DFT results

PBEsol predicts that MoNb [Cmmm, No. 65] has a volume of 16 Å³/atom.
PBE gives Al6N8SiZn [Pm, No. 6] ((010)-plane biaxial strain: +0.75%) a volume of 11 Å³/atom.
PBEsol predicts that NbSi2Zr [Pmc21, No. 26] has a volume of 16 Å³/atom.
PBE gives NNb [P63mc, No. 186] a volume of 13 Å³/atom. As measured, NNb (Fm-3m) has a volume of 10.47 Å³/atom (diffraction).
PBE+D3(BJ) gives MnC2O6 [P21/c] (+1.2% biaxial strain in the (001) plane) a volume of 14 Å³/atom. Experimentally, unstrained MnC2O6 (C2/c) has a volume of 14.68 Å³/atom (diffraction).
Stillinger-Weber (force field) predicts that HgZnS2 [P3m1] (at 3 GPa) has a volume of 22 Å³/atom.
GFN1-xTB (tight binding) gives Al2As3Ga [Imm2, No. 44] a volume of 22 Å³/atom.
PET-OMat-S (machine-learned potential) predicts that C2SiSn [P-4m2, No. 115] has a volume of 13 Å³/atom.
PBEsol gives C2SnTa [P-4m2, No. 115] a volume of 15 Å³/atom.
MACE-MPA-0 (machine-learned potential) predicts that AlMn2P2 [Cmmm, No. 65] (remark: doubtful: it relaxed to a cell whose proportions differ from the given one's by over 8%) has a volume of 15 Å³/atom.
PBEsol gives Ni2AgSn [Fm-3m] (+3.6% biaxial strain in the (110) plane) a volume of 15 Å³/atom.
PBEsol gives GaIn3N4 [P-43m, No. 215] ((110)-plane biaxial strain: +1.2%) a volume of 15 Å³/atom.
WC gives VZn3 [Pm-3m, No. 221] a volume of 13 Å³/atom. Experimentally, it has a volume of 14.24 Å³/atom (diffraction).
PET-OMat-S (machine-learned potential) predicts that NiPd2PtSi4 [Pm, No. 6] ((001)-plane biaxial strain: +3%) has a volume of 15 Å³/atom.
SevenNet-l3i5 (machine-learned potential) gives BrIn3O4 [P4/mmm, No. 123] (at 16 GPa) a volume of 14 Å³/atom.
PBEsol gives dhcp Al [P63/mmc, No. 194] a volume of 16 Å³/atom. Experiment gives Al (Fm-3m) a volume of 16.41 Å³/atom (diffraction).
PBEsol gives AgCl6Cs2Y [Fm-3m, No. 225] a volume of 29 Å³/atom.
LDA gives CdO2Sn [P4mm, No. 99] a volume of 16 Å³/atom.
MACE-MPA-0 (machine-learned potential) gives InO3Ti [R3c, No. 161] a volume of 12 Å³/atom.
optB88-vdW gives NbW2Al [Fm-3m] a volume of 16 Å³/atom.
MACE-MPA-0+D3(BJ) (machine-learned potential) predicts that Zr2GeSiO8 [I-4] (+1.2% uniaxial strain along [110]) has a volume of 10 Å³/atom.
MACE-MPA-0 (machine-learned potential) predicts that NiAl7 [C2/m] (-0.75% biaxial strain in the (001) plane) has a volume of 15 Å³/atom.
EAM (force field) gives γ-CuTi [P4/nmm, No. 129] (at 1.5 GPa) a volume of 15 Å³/atom. Measurements on CuTi (P4/nmm) at ambient pressure find a volume of 14.22 Å³/atom (diffraction).
PET-OMAD-S (machine-learned potential) predicts that ZrTaAl2 [P4/mmm] has a volume of 17 Å³/atom.